First-principles data

Calculations on RuTa4Te4 (space group P4/mcc) with DFT-r2SCAN yield a mean atomic volume of 32.0 Å^3/atom.

With r2SCAN+rVV10, we obtain for Ca16Bi12Sc15TaS20 (space group No. 160) a mean atomic volume of 23.4 Å^3/atom.

Calculations on LuSiO2N (space group C2/c) with DFT-r2SCAN yield a mean atomic volume of 12.5 Å^3/atom.

Calculations on NaSr4Ni4PtCu2 (space group No. 164) with r2SCAN+rVV10 yield a mean atomic volume of 24.9 Å^3/atom.

Calculations on CuTiSe2 (space group No. 160) with DFT-r2SCAN yield a mean atomic volume of 19.5 Å^3/atom.

Calculations on TiV3W6Hg2 (space group P-1) with DFT-r2SCAN yield a mean atomic volume of 16.6 Å^3/atom.

Calculations on U4Zr5C9 (space group No. 12) with DFT-r2SCAN yield a mean atomic volume of 14.2 Å^3/atom.

Calculations on Mg7Fe2O9 (space group No. 12) with r2SCAN+U yield a mean atomic volume of 9.5 Å^3/atom.

With DFT-r2SCAN, we obtain for Rb2NaLiCa4I12 (space group No. 12) a mean atomic volume of 44.3 Å^3/atom.

Calculations on Sb2SBr4 (space group P1) with r2SCAN+rVV10 yield a mean atomic volume of 30.6 Å^3/atom.

With DFT-r2SCAN, we obtain for K2SiO3 (space group No. 63) a mean atomic volume of 16.5 Å^3/atom. Measurements on K2SiO3 (P21/c) find a volume of 16.80 Å³/atom (diffraction).

With r2SCAN+D4, we obtain for BiCu2SbS4 (space group No. 26) a mean atomic volume of 21.0 Å^3/atom.

With DFT-r2SCAN, we obtain for NaSr5GeSe5 (space group No. 38) a mean atomic volume of 30.3 Å^3/atom.

With DFT-r2SCAN, we obtain for Ti3W3Re3Pd (space group No. 123) a mean atomic volume of 15.4 Å^3/atom.

With DFT-r2SCAN, we obtain for PdSe (space group No. 84) a mean atomic volume of 20.1 Å^3/atom. Experiment gives PdSe (P42/mbc) a volume of 19.50 Å³/atom (153 K, diffraction).

With r2SCAN+rVV10, we obtain for Cs2CdHfS4 (space group No. 70) a mean atomic volume of 33.0 Å^3/atom.

With DFT-PBEsol, we obtain for Hf9Si8N16 (space group C2/m) a mean atomic volume of 12.4 Å^3/atom.

With DFT-r2SCAN, we obtain for CuAl3O6 (space group No. 146) a mean atomic volume of 8.7 Å^3/atom.

With HSE06+D3, we obtain for GaAlTe2 (space group No. 160) a mean atomic volume of 28.9 Å^3/atom.

Calculations on BiCrO3 (space group R3c) with DFT-r2SCAN yield a mean atomic volume of 11.9 Å^3/atom. Experiment gives BiCrO3 (C2/c) a volume of 11.77 Å³/atom (80 K, diffraction).

Calculations on CaB2C2 (space group P4/mbm) with DFT-r2SCAN yield a mean atomic volume of 10.7 Å^3/atom.

With DFT-r2SCAN, we obtain for HfRe (space group No. 221) a mean atomic volume of 17.4 Å^3/atom.

With DFT-r2SCAN, we obtain for LaTi3VN5 (space group No. 59) a mean atomic volume of 10.9 Å^3/atom.

With DFT-r2SCAN, we obtain for Cs4K3Ge13 (space group No. 156) a mean atomic volume of 41.9 Å^3/atom.

With r2SCAN+rVV10, we obtain for AgInF6 (space group No. 148) a mean atomic volume of 13.4 Å^3/atom.

Calculations on Sr4Ce4O11(O2) (space group No. 1) with DFT-r2SCAN yield a mean atomic volume of 15.6 Å^3/atom.

Calculations on Ca2Mg3Au9 (space group No. 21) with DFT-r2SCAN yield a mean atomic volume of 19.5 Å^3/atom.

Calculations on TlSi3P2 (space group No. 12) with r2SCAN+rVV10 yield a mean atomic volume of 21.8 Å^3/atom.

With r2SCAN+rVV10, we obtain for RbH2S3 (space group No. 1) a mean atomic volume of 23.5 Å^3/atom.

Calculations on brookite TiO2 (space group No. 61) with DFT-r2SCAN yield a mean atomic volume of 10.7 Å^3/atom. Experimentally, it has a volume of 10.72 Å³/atom (diffraction).

Calculations on TlV3O8 (space group No. 11) with r2SCAN+rVV10 yield a mean atomic volume of 13.1 Å^3/atom. As measured, TlV3O8 (P21/m) has a volume of 13.55 Å³/atom (diffraction).

With DFT-r2SCAN, we obtain for Ta7AlC8 (space group No. 225) a mean atomic volume of 10.9 Å^3/atom.